| Formula | Space group | Case | Method | Remark | Result | experiment |
|---|---|---|---|---|---|---|
| TaMoRu3Pt3 intermetallic | P-6m2, hexagonal | - | SCAN+rVV10 | - | density of states within about 0.4 eV of the Fermi energy 0.552 states/eV per atom | - |
| nickel vanadium oxide NiV2O6 | C2/c, monoclinic | - | HSE | - | average volume per atom 13.2 A^3/atom | NiV2O6 (P-1): volume 10.88 Å³/atom (diffraction) |
| GaAlNSb (010) | Cc, monoclinic | 11.2 Å thick layer | HISS+SOC | - | theoretical electronic band gap 1.54 eV | - |
| yttrium copper telluride Y2Cu2Te | P-6m2, hexagonal | - | r²SCAN | - | lattice parameter along the a axis 4.119 angstrom; c-axis length 7.883 angstrom | - |
| magnesium palladium phosphide MgPd3P | P2_1/m, monoclinic | (010) surface plane, 5.9 Å thick layer | HSE12s | - | theoretical electronic band gap 0.00 eV | - |
| MgHgSi2As4 | I-4, tetragonal | Sb substituting for Si (Sb_Si) (site 2 of 2), 1 out of 16 | r2SCAN+D3(BJ) | - | theoretical widest gap in the density of states around E_F 0.868 eV; theoretical HOMO-LUMO gap 0.000 eV | - |
| Au5Ag4Zn4 intermetallic | I4/m, tetragonal | (110) surface plane, 14.2 Å thick layer | HSE | - | theoretical electronic band gap 0.00 eV | - |
| NiC2N2Se2 | C2/m, monoclinic | - | PBEsol+SOC | - | net magnetic moment μ 0.28 μB/atom | - |
| yttrium aluminum silicide YAlSi2 | P-3m1, trigonal | (10-11) surface plane, 6.7 Å thick layer | r²SCAN | - | work function 4.32 eV | - |
| hafnium molybdenum tin selenide HfMoSn2Se8 | - | free-standing 2D crystal | GGA-PBEsol | - | work function 5.49 eV | - |
| trirutile Ta2VO6 | - | - | HSE12 | not the ground state | theoretical widest gap in the density of states around E_F 2.050 eV; theoretical HOMO-LUMO gap 2.050 eV; largest local spin magnetic moment μ_spin 2.375 Bohr magnetons | - |
| Co8Au intermetallic | I4/mmm, tetragonal | (001) surface plane, 5.3 Å thick layer | GGA-PBEsol | - | theoretical electronic band gap 0.00 eV | - |
| PdNi2Sn4 intermetallic | C2/m, monoclinic | (001) surface plane, 15.2 Å thick layer | HSE | - | density of states within about 0.2 eV of the Fermi energy 0.424 states/eV per atom | - |
| barium rhodium bismuth oxide BaRhBiO6 | P312, trigonal | - | HSE | - | largest local spin magnetic moment μ_spin 1.045 Bohr magnetons | - |
| CaTiGe2O7 | C2, monoclinic | P substituting for O (P_O) (site 2 of 4), 1 out of 21 | HSE | - | theoretical widest gap in the density of states around E_F 1.996 eV; theoretical HOMO-LUMO gap 1.996 eV; total spin moment per cell 1 Bohr magnetons; largest local spin magnetic moment μ_spin 0.389 Bohr magnetons | - |
| titanium iridium germanide TiIrGe | Pnma, orthorhombic | neutral Ti on the Ge site (Ti_Ge), 24-site supercell | r²SCAN | - | average nearest-neighbor outward relaxation at the defect site 0.043 angstrom; max. displacement of host atoms 0.298 angstrom | - |
| LaPtSn intermetallic | P31m, trigonal | Sb substituting for Sn (Sb_Sn), 1 out of 9 | PET-OMat-S (machine-learned potential) | - | substitution energy E_sub 0.11 eV | - |
| Hf4NbC2N3 | I4mm, tetragonal | - | r²SCAN | - | average volume per atom 11.7 A^3/atom | - |
| ordered Mg0.5Hg0.5I (11-20) | R-3m, rhombohedral | 10.2 Å thick layer | r²SCAN | - | electron affinity (EA) 3.09 eV | - |
| Y2RhGa3 intermetallic | P6_3/mmc, hexagonal | (10-10) surface plane, 4.7 Å thick layer | GGA-PBEsol | - | density of states within about 0.2 eV of the Fermi energy 0.975 states/eV per atom | - |
| HfVCo4 intermetallic | F-43m, cubic | - | GGA-PBEsol | - | density of states within about 0.4 eV of the Fermi energy 1.613 states/eV per atom; spin polarization around the Fermi energy -11.97 %; largest local spin magnetic moment μ_spin 0.436 Bohr magnetons | - |
| LaCo intermetallic | R-3m, rhombohedral | Ni substituting for Co (Ni_Co), 1 out of 14 | GGA-PBEsol | - | density of states within about 0.4 eV of the Fermi energy 1.458 states/eV per atom | - |
| hafnium tantalum titanium selenide HfTaTi2Se8 | C2/m, monoclinic | - | r2SCAN+D3(BJ) | - | density of states within about 0.4 eV of the Fermi energy 0.395 states/eV per atom | - |
| BaAuZnGa2 intermetallic | I-4m2, tetragonal | - | PET-OMat-S (machine-learned potential) | - | lowest zone-center optical phonon frequency (negative if imaginary) 26.64 cm⁻¹ | - |
| HfNbMn2 intermetallic | Fm-3m, cubic | (110) surface plane, 8.7 Å thick layer | mBEEF | - | net magnetic moment μ 0.58 μB/atom | - |
| D019 Co3Pt | P63/mmc | (0001) surface, 8.2 Å film | TASK | doubtful | density of states within about 0.2 eV of the Fermi energy 0.677 states/eV per atom; spin polarization around the Fermi energy -52.63 % | - |
| manganese aluminum silicide Mn2Al3Si2 | Cm, monoclinic | (010) surface plane, 4.5 Å thick layer | PBEsol+DMFT | - | theoretical electronic band gap 0.00 eV | - |
| ZrS3 | P21/m | - | r2SCAN0 | - | theoretical widest gap in the density of states around E_F 2.894 eV; theoretical HOMO-LUMO gap 2.894 eV | optical gap 2.17 eV (monoclinic, single crystal, optical transmission) |
| CaLa3InSnGe4 | Pm | - | SevenNet-l3i5 (machine-learned potential) | - | bulk modulus K 55 GPa | - |
| TiTa6W5 intermetallic | Immm, orthorhombic | neutral missing Ta atom (v_Ta) (next to 1 Ti and 7 W), vs. pure elements, 24 atoms/cell | HSE | doubtful: it includes the strain energy of another functional's geometry | energy of formation 5.16 eV | - |
| Li2BaSiTe4 | I-42m, tetragonal | Se substituting for Te (Se_Te), 1 out of 16 | r²SCAN | - | theoretical widest gap in the density of states around E_F 1.127 eV; theoretical HOMO-LUMO gap 1.127 eV | - |
| L12 MgPt3 | - | - | r2SCAN+SOC | - | density of states within about 0.4 eV of the Fermi energy 0.734 states/eV per atom | - |